Simulation summary

Crystal	Space group	experiment	Theory	Remark	Result
HgZn$_5$Se$_3$Te$_3$	P3m1, no. 156	-	DFT-PBEsol	doubtful	shear modulus (Hill average) 19.38 GPa; Young's modulus (Hill average) 51.84 GPa; elastic constant C11 75.99 GPa; elastic constant C12 44.82 GPa; elastic constant C13 33.07 GPa; elastic constant C33 106.1 GPa
Al$_4$GeO$_8$	C2/m, no. 12	-	MACE-MPA-0 (machine-learned potential)	-	shear modulus (Hill average) 95.36 GPa; Young's modulus (Hill average) 240.9 GPa; Poisson's ratio (Hill average) 0.263; longitudinal speed of sound in a polycrystal 8.764 km/s; transverse speed of sound in a polycrystal 4.970 km/s; elastic Debye temperature 758.4 K
TaW$_2$Ge$_3$Si$_3$	I4mm, no. 107	-	PET-OMat-S (machine-learned potential)	-	shear modulus (Hill average) 135.2 GPa; Young's modulus (Hill average) 324.0 GPa; elastic constant C11 298.6 GPa; elastic constant C12 138.7 GPa; elastic constant C13 82.20 GPa; elastic constant C33 412.6 GPa
CrTaO4	Cmmm	CrTaO4 (alloy, P42/mnm): shear modulus = 107 GPa, Young's modulus = 268 GPa	PET-OMat-S (machine-learned potential)	-	shear modulus (Hill average) 94.02 GPa; Young's modulus (Hill average) 244.5 GPa; Poisson's ratio (Hill average) 0.300; longitudinal speed of sound in a polycrystal 6.724 km/s; transverse speed of sound in a polycrystal 3.594 km/s; elastic Debye temperature 532.7 K
HfWSiGe	Pmmm, no. 47	-	MACE-MPA-0 (machine-learned potential)	-	shear modulus (Hill average) 59.61 GPa; Young's modulus (Hill average) 161.3 GPa; highest zone-centre vibration of the computed cell 300.1 cm⁻¹; Poisson's ratio (Hill average) 0.353; longitudinal speed of sound in a polycrystal 4.734 km/s; transverse speed of sound in a polycrystal 2.256 km/s
HfZr4N5	R-3m	-	PET-OMat-S (machine-learned potential)	-	shear modulus (Hill average) 130.3 GPa; Young's modulus (Hill average) 330.7 GPa; elastic constant C11 403.4 GPa; elastic constant C12 143.3 GPa; elastic constant C13 170.8 GPa; elastic constant C33 371.8 GPa
LaBiGa$_2$O$_6$	P4/mmm, no. 123	-	SevenNet-0 (machine-learned potential)	-	shear modulus (Hill average) 80.91 GPa; Young's modulus (Hill average) 210.2 GPa; elastic constant C11 271.4 GPa; elastic constant C12 127.0 GPa; elastic constant C13 123.5 GPa; elastic constant C33 275.9 GPa
Mg3ZnO4	Pm-3m	-	DFT-PBEsol	-	shear modulus (Hill average) 111.5 GPa; Young's modulus (Hill average) 273.8 GPa; energy relative to the C2/m structure -0.74 meV/atom